Simulation summary

- MgGe₂TeO₆ (space group Fm3̄m): MACE-MPA-0 (machine-learned potential) formation energy from the elements -1.3 eV per atom
- Al5P4As (space group R3m): GFN1-xTB (tight binding) cell volume per atom 21 Å³/atom
- MoSSe (space group P6̄m2): PBE+D3(BJ) (remark: without LO-TO splitting) highest phonon wavenumber at q = 0 (without LO–TO splitting) 456 cm^-1; vs measured: MoSSe (Janus 2H-type monolayer, P3m1): highest zone-centre phonon = 441 cm⁻¹ (monolayer, 298 K, Raman)
- W₂TiRuO₈ (tungsten titanium ruthenium oxide) (space group P2/m), +1% isotropic strain within the (001) plane: DFT-PBE average DOS within approximately ±0.4 eV of the Fermi level 0.463 states/eV per atom, E(ε) − E(0) 1.578 meV per atom, mean in-plane stress σ∥ (positive = tensile) 2.479 GPa
- ScAl₂GaO₆ (scandium aluminum gallium oxide) (space group R3): DFT-PBEsol me* 0.44 m0
- ScAlO₃ (scandium aluminum oxide) (space group Imma): DFT (LDA) (remark: doubtful: it includes the strain energy of another functional's geometry) energy relative to the I4/mcm phase -107.8 meV per atom
- defect chalcopyrite CdIn2Te4 (space group I-4), on the lattice of CdGa2Te4: mBJ computed smallest valence-to-conduction band gap at the same k-point 1.552 eV; vs measured: unstrained CdIn2Te4 (I-4): smallest direct gap = 1.25 eV (293 K, unpolarized, optical absorption)
- Sn₂NBr, nanosheet, in-plane uniaxial ε = +0.8%, ⊥ shortest lattice translation: DFT-PBE CBM depth below vacuum 4.7 eV
- anatase-type SnO₂ (space group I4₁/amd), +2.4% (001) biaxial strain, out-of-plane dimension fixed: DFT-PBEsol (remark: without LO-TO splitting) highest phonon wavenumber at q = 0 (without LO–TO splitting) 654 cm^-1; vs measured: unstrained SnO2 (rutile (cassiterite), P42/mnm): highest zone-centre phonon = 773 cm⁻¹ (Raman)
- ScPdSn (space group F-43m), on the lattice of ThPdSn: WC average DOS within approximately ±0.2 eV of the Fermi level 1.071 states/eV per atom, ⟨vF⟩ 3.032 10⁵ m/s
- Si₂GeSn (space group Pmma), +0.8% [100] uniaxial strain: DFT (LDA) average DOS within approximately ±0.2 eV of the Fermi level 0.108 states/eV per atom, E(ε) − E(0) 0.484 meV per atom, axial stress under uniaxial loading (tensile positive) 0.821 GPa
- Ni3Bi4 (space group C2/m), +1% biaxial strain in the (001) plane: SevenNet-l3i5 (machine-learned potential) E(ε) − E(0) 1.111 meV per atom, mean in-plane stress σ∥ (positive = tensile) 0.834 GPa